Simulation summary

When tetragonal SrCaZrTiO6 (P-42c, no. 112) is calculated with DFT (LDA), the formation energy is -3.56 eV per atom.
We ran PET-OMat-S (machine-learned potential) on tetragonal scandium gallium nitride (ScGaN2) (P4/mmm, no. 123) (lattice parameters set to ScInN2 values) and found that its bulk modulus B0 is 105 GPa.
When tetragonal scandium phosphide (Sc3P2) (P4/m, no. 83) is calculated with DFT (LDA), the density of states within about 0.4 eV of the Fermi energy is 0.864 states/eV per atom.
When rhombohedral gold vanadium oxide (AuVO2) (R-3m, no. 166) (ferromagnetic) is calculated with DFT-PBEsol (remark: doubtful: it includes the strain energy of another functional's geometry), the formation energy is -1.59 eV per atom.
When monoclinic lithium nickel zirconium oxide (Li2NiZrO4) (C2/m, no. 12) is calculated with PBE+U, the maximum spin magnetic moment on a single atom is 1.781 Bohr magnetons.
When tetragonal cesium iron manganese oxide (Cs5Fe2MnO6) (I-42d, no. 122) is calculated with PBE+U, the formation energy is -1.54 eV per atom.
When cubic Rb2KAsF6 (Fm-3m, no. 225) (+2.25% [001]/[110] shear strain) is calculated with DFT-r2SCAN, the strain energy is 0.216 meV atom⁻¹ and the shear component of the stress tensor is 0.150 GPa.
When MnBi2Te4 (R-3m) is calculated with rev-vdW-DF2, the me* is 0.83 m₀.
When orthorhombic zirconium niobium silicide (ZrNbSi4) (Amm2, no. 38) is calculated with PET-MAD-S 1.6 (machine-learned potential), the V/N is 15.7 A^3/atom.
When AlAs (aluminium arsenide) is calculated with DFT-r2SCAN, the V/N is 22.9 A^3/atom. In the lab, it shows a volume of 22.67 Å³/atom (diffraction).
We ran DFT-PBE on tetragonal SnAl7 intermetallic (P4/mmm, no. 123) and found that its lowest ω_opt(Γ) (< 0 if imaginary) is 74.88 cm-1.
When tausonite (strontium titanium oxide) (uniaxially strained by +2% along [110], zero transverse strain) is calculated with DFT-PBEsol, the me* is 0.55 m₀. In experiments on SrTiO3 (Pm-3m), the electron mass is 1.5 mₑ (a cyclotron mass, at a low temperature, by quantum oscillations, on electron-doped single crystals).
We ran HSEsol on trigonal strontium calcium oxide (Sr2CaO3) (P-3m1, no. 164) (+2.4% biaxial strain in (0001), no Poisson relaxation) and found that its calculated lowest direct bandgap is 4.880 eV.
We ran DFT-r2SCAN on monoclinic iridium platinum nickel silicide (IrPtNi2Si4) (Pm, no. 6) (uniaxial strain ε = +1% along [001]) and found that its longest Ir–neighbour distance in the first coordination sphere is 2.861 Å and its average transverse strain is -0.299 %.
When orthorhombic zirconium niobium nitride (ZrNb5N6) (Cmmm, no. 65) (at 9 GPa) is calculated with DFT-PBE, the V/N is 10.7 A^3/atom.
We ran SevenNet-0 (machine-learned potential) on rhombohedral KYF4 (potassium yttrium tetrafluoride) (R-3m, no. 166) (+3% [0001]/[1-100] shear strain) (remark: without LO-TO splitting) and found that its ω_max(Γ) is 427 cm-1.
We ran DFT-PBE on tetragonal barium lead tin oxide (BaPbSn2O6) (P4/mmm, no. 123) and found that its bulk modulus B0 is 139 GPa.
We ran DFT (LDA) on rhombohedral potassium titanium selenide (KTiSe2) (R3m, no. 160) (-4.5% biaxial strain in (0001), no Poisson relaxation) and found that its calculated bandgap energy is 0.00 eV.
When Zr2GeSiO8 (P-4m2) is calculated with DFT-PBEsol, the theoretical density is 2.324 g/cm³, the nearest-neighbor distance averaged over all atoms is 1.727 Å, the a is 5.917 Å, the length of lattice vector c is 8.390 Å and the ⟨dNN⟩ (Zr site, 4-fold coordination) is 1.942 Å.
When monoclinic Sn2GeSi (C2/m, no. 12) (+3% (100) biaxial strain) is calculated with DFT-PBE, the V/N is 30.0 A^3/atom.
When CsAgO (I4/mmm) (started as I4/m) is calculated with HSE06@PBE, the calculated bandgap energy is 2.90 eV.
When CrBO3 (R-3c) is calculated with DFT-PBEsol, the net magnetization is 0.00 μB/atom.
When monoclinic Ti2SiGe (P2_1/m, no. 11) (-0.5% (001) biaxial strain) is calculated with DFT-PBEsol, the a is 4.997 Å, the lattice constant b is 3.615 Å, the length of lattice vector c is 13.47 Å, the theoretical density is 5.448 g/cm³, the nearest-neighbor distance averaged over all atoms is 2.493 Å and the shortest Si–neighbor distance in the first coordination shell is 2.383 Å.
When monoclinic InB3P2Sb2 (Pm, no. 6) is calculated with DFT-PBE, the formation energy is 0.16 eV per atom.